First-principles data

Nb3Ta2HfC6 (space group P3m1, no. 156), point defect Vac_Ta[0] (site 1 of 2), vs. pure elements, 48 atoms/cell by r2SCAN -> formation energy 5.53 eV
Pd5V (space group Cmmm, no. 65), (010) face, d_slab = 22.8 Å by MS-PBEl -> density of states within about 0.2 eV of the Fermi level 0.991 states/eV per atom, spin polarisation near the Fermi level 31.85 %, largest spin moment on one atom 1.483 μB
Cu3Nb2O8 (space group P-1) by HSE06 (remark: not the ground state) -> computed gap between filled and empty levels 2.921 eV, largest spin moment on one atom 0.760 μB [experiment: ordered moment = 0.69 μB (triclinic, polar helicoidal magnetic phase, powder, for Cu, 1.6 K)]
Mo2Nb2TaSi10 (space group Fmmm, no. 69), (010) face, d_slab = 8.0 Å by HSE06 (remark: doubtful: it includes the strain energy of another functional's geometry) -> surface energy 2.13 J/m²
MoNb2Ti (space group Fm-3m, no. 225), (110) face, d_slab = 11.3 Å by HSE06 -> work function 4.56 eV
SnSi3 (space group Pm, no. 6) by PBEsol -> density of states within about 0.4 eV of the Fermi level 0.148 states/eV per atom
Al2BiTiO6 (space group R3, no. 146), point defect Zr_Ti, 1 of 4 replaced by r2SCAN -> spin polarisation near the Fermi level 95.11 %, net spin moment of the cell 4 μB, largest spin moment on one atom 1.005 μB
NiIr3 (space group P4/mmm, no. 123), point defect Vac_Ir[0] (next to 12 Ir), Ir-rich case, periodic cell with 32 atoms by r2SCAN -> formation energy 1.89 eV
W2S3Te (space group P3m1), neutral Te vacancy (site 2 of 2), 36-atom cell, from the pure elements by PET-MAD-S 1.6+D3(BJ) (machine-learned potential) -> formation energy 1.53 eV
Al2InAs3 (space group Cc, no. 9), point defect Ga_In, 1 of 8 replaced by MS-B86bl (remark: doubtful: it includes the strain energy of another functional's geometry) -> substitution energy -0.15 eV
RhNbSb (space group F-43m, no. 216), (110) face, d_slab = 8.7 Å by r2SCAN (remark: doubtful) -> largest spin moment on one atom 0.000 μB
Co7Zr4Ge6 (space group Im-3m, no. 229), point defect Ag_Zr, 1 of 8 replaced by PBEsol -> substitution energy 2.97 eV
LuKO2 (space group R-3m, no. 166), (11-20) face, d_slab = 10.1 Å by GAM (remark: doubtful: it includes the strain energy of another functional's geometry) -> surface energy 1.10 J/m²
CuPt2Co (space group R3m, no. 160) by PBEsol -> volume 13.3 Å³ per atom
Ti2AlC MAX phase (space group P63/mmc), Pt substituting for Al, 1 in 8 by PET-MAD-S 1.6 (machine-learned potential) -> substitution energy -0.70 eV
RbSO4F (space group P-1, no. 2), point defect N_O (site 4 of 4), 1 of 16 replaced by r2SCAN+rVV10 -> computed widest gap near the Fermi level 2.672 eV, computed gap between filled and empty levels 2.610 eV
Pt5AlSn (space group P4/mmm), neutral Pt-on-Sn antisite, 28-atom cell by HSE06 -> density of states within about 0.4 eV of the Fermi level 0.447 states/eV per atom
TaHfS3Se, point defect Fe_Ta in a sheet, 1 of 6 replaced by r2SCAN (remark: doubtful) -> work function 5.27 eV
Hg3Cd4S6Se (space group P1, no. 1), point defect Sb_S (site 6 of 6), 1 of 12 replaced by PBEsol -> substitution energy 1.90 eV
ZnCa (space group R-3m, no. 166), (11-20) face, d_slab = 10.9 Å by PBEsol -> computed band gap 0.00 eV
Bi3Pd4 (space group I4/mmm, no. 139), (101) face, d_slab = 10.4 Å by HSE06 -> computed band gap 0.00 eV
AlCuAgTi (space group P4mm, no. 99) by EAM (force field) -> bulk modulus 102 GPa
Zr2ZnAl, (010) film, about 8 Å thick (on the ordered crystal's own axes), with Mg for the outermost Al by optPBE-vdW -> work function 3.51 eV
Ag5LaF8 (space group I-4m2, no. 119), point defect Cu_Ag (site 2 of 2), 1 of 10 replaced by PBEsol -> computed widest gap near the Fermi level 0.619 eV, computed gap between filled and empty levels 0.619 eV
CaMgP (space group I4/mmm), (100) surface, 6.1 Å film by r2SCAN -> surface energy 1.07 J/m²
Al12AgCuPt2Ru2 (space group I4mm, no. 107) by MACE-MPA-0 (machine-learned potential) (remark: doubtful: the cell and its end members may not have kept one structure) -> energy of mixing from RuPtCuAl6 and RuPtAgAl6 in the P4mm structure 5.394 meV/atom
CuO2Br, (11-20) thin film, ~9 Å thick, indexed on the ordered crystal's axes, outermost Cu replaced by Ag by rVV10 -> density of states within about 0.2 eV of the Fermi level 0.692 states/eV per atom
CoNiCu2 (space group P2/m) by MACE-MPA-0 (machine-learned potential) -> formation energy 0.08 eV per atom
SnInAg3AuNi6 (space group P3m1, no. 156) by rev-vdW-DF2 -> computed band gap 0.00 eV
ZnNi8Si2 (space group Immm, no. 71), (001) face, d_slab = 10.6 Å by r2SCAN -> surface energy 2.46 J/m²
Au7Ca (space group Fm-3m, no. 225), point defect Ca_Au[0] (next to 10 Au and 2 Ca), Ca-rich case, periodic cell with 32 atoms by PBEsol -> formation energy -1.28 eV
Al11Co (space group P-3m1, no. 164), point defect B_i[0], 48-atom supercell by PBEsol -> largest shift of a host atom 0.137 Å